DFT results

Calculations on triclinic La3NiGeS7 in No. 1 with DFT (r2SCAN) yield a shear modulus of 29 GPa and an E-modulus of 75 GPa.

Calculations on the (101) surface plane of orthorhombic ZrNiSi in No. 62 with RPBE (remark: on (101), next to Si and Zr) yield a RPBE dissociative adsorption energy of N2 (adjacent fragments) of -0.42 eV.

With r²SCAN+rVV10, we obtain for monoclinic gallium(II) telluride in No. 12 a D_calc of 5.38 g cm⁻³, a ΔE vs. competing phases of -87 meV/atom and an E_coh of 3.18 eV per atom. When it is measured, the density is 5.44 g/cm³ (monoclinic).

Calculations on tetragonal BaNd2In2O7 in No. 136 with hybrid DFT (HSE06) (remark: 4f levels left out) yield a calculated bandgap of 4.06 eV.

With DFT (r2SCAN), we obtain for the (20-1) surface plane of monoclinic Tm2RhGe2 in No. 12 (remark: on (20−1), nearest to Rh and Tm) a r2SCAN dissociative adsorption energy of CH4 (adjacent fragments) of 0.09 eV.

Calculations on the (0001) surface of Na3Be2ZnP3 in P-62m with DFT (r2SCAN) yield a specific surface energy of 0.57 J m-2.

Calculations on the (110) surface plane of schafarzikite-type NiSb2O4 with r²SCAN+U yield an E_vac − E_VBM of 6.21 eV.

Calculations on the (0001) surface plane of rhombohedral Ni3In2Se in No. 166 with the study of adsorption in HSE06+D4 (starting from r²SCAN's structures) yield a H adsorption energy (HSE06+D4) of -0.69 eV, a S adsorption energy (HSE06+D4) of -1.54 eV and a HSE06+D4 adsorption energy difference (H minus S) of 0.86 eV.

Calculations on monoclinic SrAl2O4 (strontium monoaluminate) in No. 11 with PBE0 yield a formation energy of -3.13 eV per atom. Experimentally, SrAl2O4 (P21) has a formation enthalpy of -2325 kJ/mol, or -3.442 eV/atom (298 K, Barin's thermochemical tables).

With DFT (r2SCAN), we obtain for rhombohedral CsAcTh2Te4 in No. 166 a formation energy of -1.43 eV per atom.

Calculations on hexagonal NaTiW3Si8N16 in No. 187 with r²SCAN+rVV10 yield a net spin moment of 0.00 Bohr magnetons per atom.

Calculations on monoclinic Li2Sc2W3TeO16 in No. 3 with DFT (r2SCAN) yield a D_calc of 6.34 g cm⁻³, a ΔE vs. competing phases of 14 meV/atom and an E_coh of 5.93 eV per atom.

Calculations on the (110) surface plane of orthorhombic Li3MgCd2Te3Br3 in No. 31 with DFT (r2SCAN) yield a specific surface energy of 0.28 J m-2.

Calculations on orthorhombic CaLu2Rh2GeSi2 in No. 63 with DFT (r2SCAN) yield a V/N of 18.8 Å³ per atom.

With DFT (r2SCAN), we obtain for tetragonal LaCoN2 in No. 129 a D_calc of 7.22 g cm⁻³, a ΔE vs. competing phases of 81 meV/atom, an E_coh of 5.28 eV per atom and a total density of states (TDOS) at E_F of 0.19 per eV per atom.

With r²SCAN+U, we obtain for orthorhombic InTi15O32 in No. 38 a V/N of 11.7 Å³ per atom.